Q: What does GGA-PBEsol give for a (11-20) film of ScInS2 (about 7 Å thick (on the ordered crystal's own axes), with Se for the outermost S)?
A: The ionization energy is 4.75 eV.

Q: What does HSE give for a substitutional gold impurity at the germanium site in copper germanium sulfide (Cu2GeS3) [Imm2, #44] (1 in every 5 substituted) (remark: doubtful: it includes the strain energy of another functional's geometry)?
A: The substitution energy is 2.56 eV.

Task: estimate the r2SCAN+rVV10 result for a (11-20)-oriented surface of KGeVCl6 [P312, #149] (9.8-Å-thick slab).
Answer: electron affinity 5.65 eV

Task: estimate the r2SCAN+SOC result for a substitutional indium impurity at the silver site (6-fold site) in Zr3Ag3S8 [R-3m, #166] (1 in every 6 substituted).
Answer: substitution energy -2.55 eV

Task: estimate the r2SCAN+rVV10+SOC result for InSn2 [I4/mmm, #139] (remark: doubtful).
Answer: mean Fermi velocity 11.39 10⁵ m/s

Task: estimate the r2SCAN+rVV10 result for a neutral Re interstitial in Re2SeTe3 [P-1] (36-atom cell).
Answer: largest shift of a host atom 0.840 Å

Q: What does LDA give for a substitutional silver impurity at the platinum site (4-fold site) in Sr2IrPt3Al4 [C222, #21] (1 in every 9 substituted) (remark: doubtful: it includes the strain energy of another functional's geometry)?
A: The substitution energy is 1.84 eV.

Task: estimate the OFR2 result for a neutral Lu-on-Sr antisite (site 1 of 3) in Sr3Lu4O9 [R3] (32-atom cell, from the pure elements) (remark: doubtful: it includes the strain energy of another functional's geometry).
Answer: defect formation energy 1.01 eV

Task: estimate the r²SCAN result for a substitutional bismuth impurity at the tellurium site in VTeSe4 [C2/m, #12] (1 in every 6 substituted).
Answer: density of states within about 0.4 eV of the Fermi level 0.356 states/eV per atom, spin polarisation near the Fermi level 36.55 %, net spin moment of the cell 6.585 μB and largest spin moment on one atom 1.558 μB

Task: estimate the HSE result for a neutral hafnium vacancy (site 1 of 2) in Hf4Nb2C3N3 [P2/m, #10] (24-atom supercell, elemental reference states) (remark: doubtful: it includes the strain energy of another functional's geometry).
Answer: defect formation energy 5.30 eV

Q: What does GGA-PBEsol give for the (100) surface of Nb3Ru4Cu [I4/mmm] (8.8 Å film)?
A: The calculated band gap is 0.00 eV.

Q: What does TM give for a neutral aluminum vacancy in Sr3ZrAl2O9 [P-3m1, #164] (45-atom supercell, elemental reference states) (remark: doubtful: it includes the strain energy of another functional's geometry)?
A: The defect formation energy is 13.61 eV.

Task: estimate the MACE-MPA-0 (machine-learned potential) result for Ni2AgCuAl6 [P3m1, #156].
Answer: bulk modulus 112 GPa

Task: estimate the SCAN+rVV10 result for RhPt3 [Fmmm, #69].
Answer: density of states within about 0.4 eV of the Fermi level 1.436 states/eV per atom

Q: What does HSEsol give for a (100)-oriented surface of Au3Al2 [Pnma, #62] (17.9-Å-thick slab)?
A: The work function is 4.41 eV.

Q: What does vdW-DF3-opt2 give for orthorhombic molybdenum monoboride?
A: The density of states within about 0.2 eV of the Fermi level is 0.450 states/eV per atom and the mean Fermi velocity is 5.744 10⁵ m/s.

Q: What does HSE06@PBE give for sodium chloride (NaCl)?
A: The calculated band gap is 6.51 eV.
In the lab, it shows a band gap of 8.5 eV.

Task: estimate the r²SCAN result for the (110) surface of WN [Pm-3m] (9.6 Å film).
Answer: mean distance to the nearest neighbour 1.936 Å, distance between the film's outermost nuclei 8.313 Å and shortest distance between two atoms 1.872 Å

Q: What does SCAN+rVV10 give for Y4AuGaO [P2_1/m, #11]?
A: The density of states within about 0.4 eV of the Fermi level is 0.378 states/eV per atom.

Task: estimate the r²SCAN result for a substitutional rubidium impurity at the cesium site in tetragonal cesium superoxide (1 in every 8 substituted).
Answer: substitution energy 0.07 eV

Task: estimate the GGA-PBEsol result for Ag4In5 [C2/m, #12].
Answer: lattice constant a 10.58 Å, lattice constant b 3.283 Å and lattice constant c 11.71 Å

Q: What does N12 give for a substitutional gadolinium impurity at the niobium site (site 2 of 2) in bismuth niobate (BiNbO4) [P-1, #2] (1 in every 4 substituted)?
A: The calculated gap between filled and empty levels is 1.157 eV.

Q: What does r2SCAN+D3(BJ)-ATM give for the (100) surface of YRh2Zn2 [P4/mbm] (10.8 Å film)?
A: The work function is 4.43 eV.

Q: What does r²SCAN give for a (10-10)-oriented surface of ScZr2Zn6 [P6/mmm, #191] (6.4-Å-thick slab)?
A: The density of states within about 0.2 eV of the Fermi level is 0.883 states/eV per atom.